Computed values

1. GeSi5 in #21, +1.5% biaxial strain in the (001) plane: DFT (PBEsol) strain-induced change in total energy 4.493 meV/atom, mean in-plane stress (negative in compression) 2.331 GPa
2. B11 AuTi in #129, -2% biaxial strain in the (001) plane: r2SCAN meta-GGA V/N 16.6 Å3/atom [expt.: unstrained AuTi (Pm-3m): volume 17.23 Å³/atom (diffraction)]
3. calcium scandium telluride CaSc2Te4 in #97: DFT (PBEsol) (remark: without LO-TO splitting) maximum zone-center phonon frequency (no LO-TO splitting) 260 cm⁻¹
4. W3S2Se4 in P3m1, +0.5% uniaxial strain along [11-20]: rev-vdW-DF2 effective mass of electrons 0.43 m₀
5. anti-La2O3-type Mg3N2, +1.5% biaxial strain in the (11-20) plane: HSE06 hybrid DFT V/N 11.6 Å3/atom
6. strontium magnesium cadmium silicide SrMgCdSi2 in #131: TM average DOS within approximately ±0.2 eV of the Fermi level 0.358 states/eV per atom
7. C6H4Br2O2Se in Pc: r²SCAN+D3(BJ) minimum first-shell coordination distance d_min of O 1.354 Å, longest O bond length in the first coordination shell 1.445 Å
8. indium aluminum phosphide In5AlP6 in #6: PET-MAD-S 1.6 (machine-learned potential) bulk modulus B 67 GPa
9. Fe-Co-Pd compound Fe10CoPd in #12, +2% uniaxial strain along [010], other dimensions held: HSE06 hybrid DFT calculated VBM–CBM gap 0.00 eV
10. iron palladium boride FePd3B4 in #25, spins parallel: DFT (PBEsol) V/N 9.5 Å3/atom
11. yttrium silver selenide YAgSe2 in #113: DFT (PBEsol) mass density 6.273 g/cm³, ⟨d_NN⟩ 2.716 Å, unit-cell parameter a 6.624 Å, lattice parameter c 4.280 Å, mean bond length between the Y site and its 6 nearest neighbours 2.845 Å [expt.: YAgSe2 (orthorhombic, AgErSe2 type, P212121): density 5.79 g/cm³ (X-ray density)]
12. Ir-Ni-Ag-Al compound IrNi3Ag6Al2 in #156, on the lattice of IrNi3Cu6Al2: HSE06 hybrid DFT average DOS within approximately ±0.4 eV of the Fermi level 0.259 states/eV per atom
13. AgAlGaNaO4 in #5: SevenNet-l3i5 (machine-learned potential) G_Hill 30.79 GPa, Young's modulus E in the Hill approximation 82.97 GPa, maximum zone-centre phonon frequency ω_max of the modelled cell 785.7 cm⁻¹, energy difference ΔE with respect to the I-4 arrangement having 100% dissimilar-atom pairs -1.073 meV/atom, Voigt-Reuss-Hill Poisson ratio ν_VRH 0.347, longitudinal sound speed in the polycrystalline material 5.394 km s⁻¹
14. gold zinc germanide Au5Zn4Ge in #123, at 16 GPa: HISS calculated VBM–CBM gap 0.00 eV
15. Au-Ni-Sn compound Au2NiSn in #123: HSE06 hybrid DFT calculated VBM–CBM gap 0.00 eV
16. lutetium gold arsenide LuAu3As2 in #12: optPBE-vdW average DOS within approximately ±0.4 eV of the Fermi level 0.229 states/eV per atom
17. Pb3SeTe5Zn3 in #156, on the lattice of Cd3Zn3SeTe5: r2SCAN meta-GGA ⟨d_NN⟩ 2.696 Å, mean bond length between the Pb site and its 4 nearest neighbours 2.951 Å
18. delta-AuSn in P63/mmc, +1% biaxial strain in the (0001) plane: AM05 V/N 23.1 Å3/atom [expt.: unstrained AuSn (P63/mmc): volume 22.35 Å³/atom (diffraction)]
19. CoGeLa2Si in #8, -2.4% uniaxial strain along [100]: r2SCAN meta-GGA average DOS within approximately ±0.2 eV of the Fermi level 0.724 states/eV per atom
20. B2Bi5Ga2In in #160, +3.6% biaxial strain in the (0001) plane: vdW-DF average DOS within approximately ±0.2 eV of the Fermi level 0.195 states/eV per atom
21. Na3SbTe4 in I-43m: SevenNet-l3i5+D3(BJ) (machine-learned potential) (remark: without LO-TO splitting) maximum zone-center phonon frequency (no LO-TO splitting) 168 cm⁻¹
22. Pb5GeO8 in P-1, -1% biaxial strain in the (001) plane: rev-vdW-DF2 strain-induced change in total energy 1.532 meV/atom, mean in-plane stress (negative in compression) -1.351 GPa
23. C2Mo2N3Ti3 in #160, at 4 GPa: r2SCAN meta-GGA V/N 9.8 Å3/atom
24. Fe-Rh-Ag-Ga compound FeRh4AgGa2 in #123: MACE-MPA-0 (machine-learned potential) V/N 14.5 Å3/atom